- TiCo [Pm-3m], +0.75% biaxial strain in the (001) plane: MEAM (force field) (remark: without LO-TO splitting) ω$_{max}$(Γ) 305 1/cm
- Ba4Fe2CuBi8 [I-42m]: DFT-PBE a-axis length 6.601 Å, c lattice constant 23.16 Å
- Mo2V2S5Se3 [P3m1], +1.6% uniaxial strain along [1-100], other dimensions held: PBE+D3(BJ) nearest-neighbor distance averaged over all atoms 2.405 Å, shortest Mo nearest-neighbour distance 2.400 Å, longest Mo–X distance (X = first-shell neighbor) 2.534 Å
- GePtF$_6$ [R$\bar{3}$m]: DFT-PBEsol average electron effective mass 1.08 m_0
- GaTe, sheet, +1.5% uniaxial strain in its plane, at right angles to a shortest lattice vector: HSE06@PBE ionization potential 5.6 eV
- TiAl [P-6m2]: PET-OMat-S (machine-learned potential) mean atomic volume 17 A^3/atom
- HfSi [Pm-3m]: optB88-vdW (remark: doubtful: it includes the strain energy of another functional's geometry) formation energy -0.2 eV per atom; vs experiment: HfSi (Pnma): formation enthalpy = -142 kJ/mol (298 K)
- Ti2AuCuSi4 [P-4m2]: PET-MAD-S 1.6 (machine-learned potential) mean atomic volume 14 A^3/atom
- Ni$_4$SeTe$_3$ [P4mm]: DFT (LDA) B$_0$ 57 GPa
- Ta$_3$Nb$_4$N$_7$ (tantalum niobium nitride) [I4mm]: PET-OMat-S (machine-learned potential) lowest Γ-point phonon frequency excluding acoustic modes (imaginary reported as negative) 42.05 1/cm
- RbCo2As2 [I4/mmm], on the lattice of CsCo2As2: DFT-r2SCAN nearest-neighbor distance averaged over all atoms 2.566 Å, average nearest-neighbor distance at the 20-coordinate Rb site 3.893 Å
- Hf$_2$TiVO$_8$ (hafnium titanium vanadium oxide) [Cm]: PBE0 largest single-site spin moment (m$_{max}$) 0.748 μ_B
- Pb$_6$SiO$_8$ [P6$_3$mc], keeping the Sn$_6$SiO$_8$ lattice: DFT-PBE calculated VBM–CBM gap 2.0 eV
- intermetallic MnFeNi$_2$ [Pmmm], biaxially strained by -3.6% in the (001) plane: MEAM (force field) elastic strain energy 29.25 meV/atom, mean in-plane normal stress in the tension-positive convention -11.42 GPa
- InAlPSb [P3m1]: DFT-PBE calculated VBM–CBM gap 0.0 eV
- intermetallic AuIn [P4/mmm]: DFT-r2SCAN calculated VBM–CBM gap 0.0 eV; vs experiment: AuIn (phase not stated): band gap = 0 eV (a metal, no gap)
- WMo3S8 [P-6m2]: PET-OMat-S+D3(BJ) (machine-learned potential) G$_{Hill}$ 37.17 GPa, VRH-averaged elastic modulus E 92.32 GPa, C$_{11}$ 219.7 GPa, C$_{12}$ 54.80 GPa, C$_{13}$ 11.04 GPa, C$_{33}$ 60.44 GPa
- SnPbHf2O6 [Amm2]: DFT (LDA) orientationally averaged effective hole mass (harmonic average) 0.541 m_0
- TiSi$_2$C$_3$ [P3m1]: DFT-PBE orientationally averaged effective hole mass (harmonic average) 0.905 m_0
- SiO2 [I41/amd]: DFT-PBE a-axis length 3.525 Å, c lattice constant 8.534 Å, theoretical density 3.763 g/cc, nearest-neighbor distance averaged over all atoms 1.773 Å, shortest Si nearest-neighbour distance 1.773 Å, longest Si–X distance (X = first-shell neighbor) 1.799 Å; vs experiment: SiO2 (phase not stated): density = 2.6 g/cm³ (not fused silica)
- intermetallic WRe$_2$ [P$\bar{3}$m1]: DFT-PBEsol theoretical density 20.47 g/cc, nearest-neighbor distance averaged over all atoms 2.746 Å, a-axis length 2.772 Å, c lattice constant 13.56 Å, average nearest-neighbor distance at the 12-coordinate Re site 2.765 Å
- intermetallic Fe$_3$Sn [Pm$\bar{3}$m]: PW91 calculated VBM–CBM gap 0.0 eV
- BeY3PS4 [P-43m]: PET-OMat-S (machine-learned potential) B$_0$ 71 GPa
- intermetallic CuCo$_2$Ni [R$\bar{3}$m]: DFT-PBE theoretical density 8.940 g/cc, nearest-neighbor distance averaged over all atoms 2.485 Å, a-axis length 2.490 Å, c lattice constant 24.93 Å, average nearest-neighbor distance at the 12-coordinate Cu site 2.529 Å
- CoAg2Cu [Pmm2], at 12 GPa: DFT-PBEsol net magnetic moment μ 0.4 μB per atom
- ZrTi$_4$N$_5$ (zirconium titanium nitride) [I4/m]: MACE-MPA-0 (machine-learned potential) lowest Γ-point phonon frequency excluding acoustic modes (imaginary reported as negative) 161.1 1/cm
- V6BiN2 [P312]: DFT (LDA) density of electronic states g(E) within roughly 0.2 eV on either side of the Fermi level 0.874 states/eV per atom
- MgZnO$_2$ (magnesium zinc oxide) [Cm], Cm ordering, 50% unlike pairs: HSE06@PBE calculated VBM–CBM gap 3.7 eV; vs experiment: MgZnO2 (alloy, P63mc): band gap = 4.5 eV (film)
- Na$_2$SnV$_3$O$_8$ (sodium tin vanadium oxide) [Cc]: DFT-r2SCAN largest single-site spin moment (m$_{max}$) 1.800 μ_B
- Cd$_2$SSe [P4/mmm]: DFT (LDA) theoretical density 6.808 g/cc, nearest-neighbor distance averaged over all atoms 2.734 Å, a-axis length 3.867 Å, c lattice constant 5.479 Å, average nearest-neighbor distance at the 6-coordinate Cd site 2.736 Å
- cubic perovskite SrSnO$_3$: AM05 mean atomic volume 14 A^3/atom; vs experiment: SrSnO3 (Pnma): volume = 13.13 Å³/atom (diffraction)
- intermetallic Cu$_4$PdNiSn$_2$ [Pmm2]: DFT (LDA) density of electronic states g(E) within roughly 0.2 eV on either side of the Fermi level 0.392 states/eV per atom